Computed values

PBE run on ScAl2N3 in Cm, +2.4% uniaxial strain along [100] finished: lattice constant a = 12.04 Å, lattice constant b = 3.241 Å, lattice constant c = 7.612 Å, density = 3.246 g/cm³, mean distance to the nearest neighbour = 1.938 Å, shortest distance from Sc to its first shell of neighbours = 2.029 Å
PBE run on Hf2Ni2Al in P4/mbm finished: lattice constant a = 6.984 Å, lattice constant c = 3.299 Å, density = 10.35 g/cm³, mean distance to the nearest neighbour = 2.594 Å, shortest distance from Hf to its first shell of neighbours = 2.590 Å, longest distance from Hf to its first shell of neighbours = 2.671 Å
PBE+U run on Ba2YFe4O8 in Cmmm finished: lattice constant a = 4.039 Å, lattice constant b = 27.32 Å, lattice constant c = 3.937 Å
PBEsol run on MgZn3S4 in Pm-3m, at a pressure of 10 GPa finished: lattice constant a = 4.915 Å, density = 4.876 g/cm³, mean distance to the nearest neighbour = 2.458 Å, shortest distance from S to its first shell of neighbours = 2.458 Å, longest distance from S to its first shell of neighbours = 2.458 Å, change in volume = -8.437 %
PBE run on α-FePO4 in P3121 (remark: not the ground state) finished: lattice constant a = 5.200 Å, lattice constant c = 11.50 Å, density = 2.790 g/cm³, mean distance to the nearest neighbour = 1.602 Å [experimental value: a = 5.021, c = 11.229 Å (173 K, diffraction), density = 3.02 g/cm³ (α, trigonal)]
PBE+D3(BJ) run on BiVSe4 in Cm, at a pressure of 2 GPa finished: lattice constant a = 11.60 Å, lattice constant b = 3.506 Å, lattice constant c = 6.693 Å, density = 7.190 g/cm³, mean distance to the nearest neighbour = 2.541 Å, shortest distance from Bi to its first shell of neighbours = 2.862 Å
PBEsol run on CoFe in Amm2, (100) biaxial strain, ε = -2.4% finished: lattice constant a = 4.029 Å, lattice constant b = 2.718 Å, lattice constant c = 11.56 Å, density = 9.032 g/cm³, mean distance to the nearest neighbour = 2.348 Å, shortest distance from Co to its first shell of neighbours = 2.342 Å [experimental value: unstrained CoFe (phase not stated): density = 8.3 g/cm³ (Permendur, nominal 50% Co)]
PBE+D3(BJ) run on Al2AsPO8 in P222, (100) biaxial strain, ε = -0.8% finished: lattice constant a = 4.804 Å, lattice constant b = 5.012 Å, lattice constant c = 7.181 Å, density = 2.765 g/cm³, mean distance to the nearest neighbour = 1.682 Å, shortest distance from P to its first shell of neighbours = 1.571 Å
r²SCAN run on Ag3AsSe3 in R3c, at a pressure of 1.5 GPa finished: lattice constant a = 11.30 Å, lattice constant c = 8.664 Å, density = 6.612 g/cm³, mean distance to the nearest neighbour = 2.480 Å, shortest distance from Ag to its first shell of neighbours = 2.549 Å, longest distance from Ag to its first shell of neighbours = 2.826 Å [experimental value: Ag3AsSe3 (R3c) at ambient pressure: a = 11.299, c = 8.759 Å (diffraction)]
LDA run on NaNbSeS in P-6m2 finished: lattice constant a = 3.409 Å, lattice constant c = 14.36 Å, density = 5.217 g/cm³, mean distance to the nearest neighbour = 2.585 Å, shortest distance from Na to its first shell of neighbours = 2.765 Å, longest distance from Na to its first shell of neighbours = 2.857 Å
PBE run on TiWO5 in I4mm finished: lattice constant a = 5.176 Å, lattice constant c = 9.290 Å, density = 4.160 g/cm³, mean distance to the nearest neighbour = 1.861 Å, shortest distance from O to its first shell of neighbours = 1.821 Å, longest distance from O to its first shell of neighbours = 1.903 Å
r²SCAN run on W3ReO12 in Cm, at 5 GPa finished: lattice constant a = 10.66 Å, lattice constant b = 10.68 Å, density = 7.161 g/cm³, mean distance from the Re site to its 6 nearest neighbours = 1.879 Å
PBEsol run on K2TaNbO6 in P4/mmm, (110) biaxial strain, ε = +0.5% finished: lattice constant a = 3.991 Å, lattice constant c = 8.016 Å, density = 5.826 g/cm³, mean distance to the nearest neighbour = 2.160 Å, shortest distance from K to its first shell of neighbours = 2.811 Å, longest distance from K to its first shell of neighbours = 2.835 Å
PBE run on Zr2FeCo3 in R-3m finished: lattice constant a = 4.967 Å, lattice constant c = 11.73 Å, density = 8.252 g/cm³, mean distance to the nearest neighbour = 2.555 Å
PBEsol run on PbCaSb4O12 in P-31m, +1% uniaxial strain along [1-100] finished: lattice constant a = 5.318 Å, lattice constant c = 10.36 Å, density = 6.108 g/cm³, mean distance to the nearest neighbour = 2.050 Å, shortest distance from Ca to its first shell of neighbours = 2.394 Å, longest distance from Ca to its first shell of neighbours = 2.403 Å
PBEsol run on Tl2SbBi in P4/mmm finished: lattice constant a = 4.736 Å, lattice constant c = 5.179 Å, density = 10.57 g/cm³, mean distance to the nearest neighbour = 3.349 Å, shortest distance from Tl to its first shell of neighbours = 3.349 Å, longest distance from Tl to its first shell of neighbours = 3.509 Å
PBE run on LuMn6Ge6 in P6/mmm finished: lattice constant a = 5.165 Å, lattice constant c = 8.100 Å [experimental value: a = 5.208, c = 8.129 Å (diffraction)]
PBE+U run on Ba3ZnCrO6 in R-3c finished: lattice constant a = 10.24 Å, lattice constant c = 11.22 Å
PBEsol run on CdIn2GeO6 in R3 finished: lattice constant a = 5.401 Å, lattice constant c = 14.31 Å, density = 7.037 g/cm³, mean distance to the nearest neighbour = 1.995 Å
PBE+D3(BJ) run on In3Ga4AlSe8 in P3m1, ε_[1-100] = +2%, uniaxial finished: lattice constant a = 3.912 Å, lattice constant c = 32.34 Å, density = 5.029 g/cm³, mean distance to the nearest neighbour = 2.541 Å, shortest distance from Al to its first shell of neighbours = 2.487 Å, longest distance from Al to its first shell of neighbours = 2.503 Å
LDA run on Fe2Pt3 in R-3m, ferromagnetic configuration (remark: doubtful) finished: lattice constant a = 2.633 Å, lattice constant c = 32.29 Å, mean distance to the nearest neighbour = 2.495 Å
PBE run on 3R-AgNiO2 in R-3m finished: lattice constant a = 2.961 Å, lattice constant c = 18.49 Å, density = 7.045 g/cm³, mean distance to the nearest neighbour = 2.002 Å, shortest distance from Ni to its first shell of neighbours = 1.965 Å, longest distance from Ni to its first shell of neighbours = 1.965 Å [experimental value: a = 2.939, c = 18.37 Å (diffraction)]
PBEsol run on PtCuAl4 in Cmmm finished: lattice constant a = 5.714 Å, lattice constant b = 8.389 Å, lattice constant c = 4.194 Å, density = 6.055 g/cm³, mean distance to the nearest neighbour = 2.525 Å
r²SCAN run on NiCu5 in C2/m finished: lattice constant a = 4.355 Å, lattice constant b = 7.554 Å, lattice constant c = 4.350 Å, density = 9.252 g/cm³, mean distance to the nearest neighbour = 2.506 Å, β of the conventional cell = 109.2 °
PBE+U run on Gd2GeSi3 in Pnma finished: lattice constant a = 8.609 Å, lattice constant b = 6.097 Å, lattice constant c = 9.513 Å
LDA run on Pb4SeTe3 in R-3m finished: lattice constant a = 4.458 Å, lattice constant c = 43.63 Å, density = 8.562 g/cm³, mean distance to the nearest neighbour = 3.134 Å
PBE run on TaNbN2 in Pmmn finished: lattice constant a = 3.097 Å, lattice constant b = 4.365 Å, lattice constant c = 6.395 Å, density = 11.60 g/cm³, mean distance to the nearest neighbour = 2.197 Å, shortest distance from Nb to its first shell of neighbours = 2.198 Å
LDA run on Mg2AuAg in Fm-3m, (111) biaxial strain, ε = +1.5% finished: lattice constant a = 6.484 Å, density = 8.617 g/cm³, mean distance to the nearest neighbour = 2.762 Å, shortest distance from Mg to its first shell of neighbours = 2.762 Å, longest distance from Mg to its first shell of neighbours = 2.823 Å, strain normal to the (111) plane = -0.930 %
PBEsol run on AlTaO4 in P-4m2 finished: lattice constant a = 3.388 Å, lattice constant c = 5.109 Å, density = 7.699 g/cm³, mean distance to the nearest neighbour = 1.913 Å [experimental value: AlTaO4 (alumotantite, Pbcn): density = 7.47 g/cm³]
r²SCAN run on Li5PS4Cl2 in Amm2, (001) biaxial strain, ε = -1% finished: lattice constant a = 7.093 Å, lattice constant b = 10.27 Å, lattice constant c = 5.986 Å, density = 2.018 g/cm³, mean distance to the nearest neighbour = 2.213 Å, shortest distance from S to its first shell of neighbours = 2.048 Å
PBE run on CsPbClI2 in Pmmm finished: lattice constant a = 4.700 Å, lattice constant b = 5.659 Å, lattice constant c = 8.577 Å, density = 4.581 g/cm³, mean distance to the nearest neighbour = 3.285 Å, shortest distance from Pb to its first shell of neighbours = 2.830 Å
PBE+U run on Co4InFeO7 in P6_3/mmc finished: lattice constant a = 3.350 Å, lattice constant c = 32.99 Å